DFT results

DFT-HSE06 run on AlZnTi [P6_3/mmc], +2% strain along [1-100], no Poisson relaxation (remark: doubtful) finished: density of states within about 0.2 eV of the Fermi energy = 0.206 states/eV per atom
rev-vdW-DF2 run on Sc2CdS4 [R-3m] finished: formation energy per atom = -1.6 eV/atom
SOGGA11 run on yavapaiite-type SrGeP2O8 [C2/m] finished: volume per atom = 14 Å³ per atom; vs lab value: SrGeP2O8 (C2/c): volume = 12.17 Å³/atom (293 K, diffraction)
DFT-PBEsol run on tetragonal BaTiO3 [P4mm], +2.4% uniaxial strain along [110], other dimensions held finished: calculated band-gap energy = 1.8 eV; vs lab value: unstrained BaTiO3 (tetragonal, P4mm): band gap = 3.2 eV (approximate)